Computed values

When PtRuGeSi (P21) (on the lattice of PtNiGeSi) is calculated with PBEsol, the density of states N(E) averaged over approximately EF ± 0.2 eV is 0.307 states/eV per atom.

We ran PBEsol on rock-salt yttrium monoselenide (Fm-3m, cubic) (at 4 GPa) and found that its atomic volume is 22.1 Å³ per atom. Experimentally, YSe (Fm-3m) at ambient pressure has a volume of 23.76 Å³/atom (diffraction).

When Ge1 Pd2 Si1 (P4mm, tetragonal) is calculated with PBE, the ⟨vF⟩ is 7.397 10⁵ m/s.

When rock-salt rubidium bromide is calculated with LDA, the calculated minimum direct energy gap is 3.831 eV. When it is measured, the band gap is 7.4 eV (rocksalt).